Calculated properties

[LDA] RhAl₃ [Pm-3m, No. 221]: elastic stiffness constant C44 = 53.33 GPa, ν (Hill average) = 0.345, v_L (polycrystal) = 6.421 km s⁻¹, S-wave velocity of the polycrystalline material = 3.122 km s⁻¹, Debye temperature Θ_D from the average sound velocity = 434.1 K
[PBE] RhSi [P2₁/c, No. 14], -1.2% uniaxial strain along [001]: unit cell dimension a = 4.630 Å, unit-cell parameter b = 4.624 Å, c = 5.569 Å, mass per unit volume = 8.061 g/cc, avg. NN distance r_NN = 2.420 Å, distance from silicon to the closest atom in its first coordination shell = 2.420 Å; vs experiment: RhSi (P21/c): a = 4.588, b = 4.568, c = 5.535 Å (on the paper's own axes); unstrained RhSi (cubic, P213): density = 8.513 g/cm³
[GW (G₀W₀@PBE)] Si2N2O [Cmc21], +2% uniaxial strain along [100]: computed lowest direct bandgap = 6.801 eV
[HSE06@PBE] HfSn₂GeO₈ [Cmm2, No. 35]: computed lowest direct bandgap = 3.643 eV
[PET-OMAD-S (machine-learned potential)] Sn₃GeSi₂N₈ [Pm, No. 6]: lowest optical-branch frequency at the BZ center (negative for an imaginary mode) = -59.61 1/cm
[PET-OMat-S (machine-learned potential)] Si3C2Ge [Imm2], -3% biaxial strain in the (001) plane: strain-induced change in total energy = 20.14 meV atom⁻¹, mean biaxial stress (tension positive) = -8.227 GPa
[PBE] Ba₂ZrTiO₆ [P4mm, No. 99], +1% biaxial strain in the (001) plane: cell volume per atom = 14.5 A^3/atom
[PBEsol] Sc₂BiAlO₆ [R3, No. 146]: cell volume per atom = 11.5 A^3/atom
[r2SCAN] HfTi₂VO₈ [Pm, No. 6]: E_form = -3.22 eV per atom
[PET-MAD-S 1.6 (machine-learned potential)] TaNbAl₄ [P2, No. 3]: E_form = -0.21 eV per atom
[non-SCC DFTB (tight binding)] C [Fd-3m, No. 227], -3% uniaxial strain along [001], other dimensions held: lowest optical-branch frequency at the BZ center (negative for an imaginary mode) = 1426 1/cm
[PBEsol] SrCd2As2 [P-3m1], +1.2% biaxial strain in the (0001) plane: computed lowest direct bandgap = 0.148 eV
[MACE-MPA-0 (machine-learned potential)] Pb₂Ge₅Si₅ [P3m1, No. 156]: K_0 = 62 GPa
[LDA] wurtzite MgTe, started as Cmc21: computed lowest direct bandgap = 2.479 eV; vs experiment: band gap = 3.49 eV (β, wurtzite, direct)
[SevenNet-l3i5 (machine-learned potential)] Ti₃V₃Al₂C₄ [P-3m1, No. 164]: elastic stiffness constant C44 = 61.04 GPa
[PBE+D3(BJ)] NbWTe₄ [Pmn2₁, No. 31]: unit cell dimension a = 3.503 Å, unit-cell parameter b = 6.465 Å, c = 13.16 Å, mass per unit volume = 8.768 g/cc, avg. NN distance r_NN = 2.758 Å, distance from niobium to the closest atom in its first coordination shell = 2.753 Å
[PBE+D3] InBNP [P-6m2, No. 187]: lowest optical-branch frequency at the BZ center (negative for an imaginary mode) = -138.7 1/cm
[HSE06] Ga3PAs2 [P3m1]: computed E_g = 1.73 eV
[vdW-DF-cx] PtTe [R-3m, No. 166], +1.5% biaxial strain in the (0001) plane, other dimensions held: density of states within about 0.2 eV of the Fermi energy = 0.521 states/eV per atom, mean magnitude of the group velocity on the Fermi surface = 7.170 10⁵ m/s, strain-induced change in total energy = 7.215 meV atom⁻¹, mean biaxial stress (tension positive) = 2.960 GPa
[PET-OMAD-S (machine-learned potential)] SrTaP2Cl [Ima2]: E_form = -0.96 eV per atom
[PBE] GaAlNP [Pmm2, No. 25], +0.5% uniaxial strain along [100]: total density of states (TDOS) at E_F = 0.022 states/eV per atom, strain-induced change in total energy = 0.203 meV atom⁻¹, uniaxial stress (+ tensile, − compressive) = 0.927 GPa
[PBE] SnSi₃ [R3m, No. 160], +1.5% uniaxial strain along [0001]: strain-induced change in total energy = 2.296 meV atom⁻¹, uniaxial stress (+ tensile, − compressive) = 2.050 GPa
[vdW-DF-C09] HfZrN₂ [P-6m2, No. 187], +3.6% uniaxial strain along [0001]: density of states within about 0.2 eV of the Fermi energy = 0.328 states/eV per atom, strain-induced change in total energy = 23.69 meV atom⁻¹, uniaxial stress (+ tensile, − compressive) = 16.81 GPa
[SevenNet-l3i5 (machine-learned potential)] Ta₄CN₃ [Pm-3m, No. 221]: isotropic shear modulus μ (Hill approximation) = 79.01 GPa, Hill Young's modulus E_H = 220.2 GPa, elastic stiffness constant C11 = 595.3 GPa, elastic stiffness constant C12 = 219.8 GPa, elastic stiffness constant C44 = 40.28 GPa, ν (Hill average) = 0.394
[PBEsol] AlB4N5 [R3m], +2% biaxial strain in the (10-10) plane: m_h* (harmonic average over directions) = 0.928 m0, strain-induced change in total energy = 12.98 meV atom⁻¹, mean biaxial stress (tension positive) = 15.24 GPa
[PBEsol] HfNbSe4 [R-3m], at 6 GPa: density of states within about 0.2 eV of the Fermi energy = 0.634 states/eV per atom
[PBEsol] LaYNb₂O₈ [C2, No. 5], +6.75% shear strain between [100] and [010]: avg. NN distance r_NN = 1.958 Å, distance from oxygen to the closest atom in its first coordination shell = 1.844 Å, d_max from O to its first coordination shell = 1.933 Å
[r²SCAN+D4] MgAg [R-3m, No. 166], -4.5% biaxial strain in the (0001) plane: cell volume per atom = 17.1 A^3/atom; vs experiment: unstrained MgAg (Pm-3m): volume = 18.00 Å³/atom (diffraction)
[MACE-MPA-0 (machine-learned potential)] ThB₆ [Pm-3m, No. 221]: cell volume per atom = 9.9 A^3/atom; vs experiment: volume = 9.94 Å³/atom (diffraction)
[r2SCAN] CuAu-ordered Ga₂SbAs, +0.75% biaxial strain in the (100) plane: cell volume per atom = 26.0 A^3/atom
[GW (G₀W₀@PBE)] Pb2HfTiO6 [P4mm]: computed E_g = 2.84 eV
[PBE+D3] CaCu₂GeSe₄ [I-4, No. 82]: E_form = -0.56 eV per atom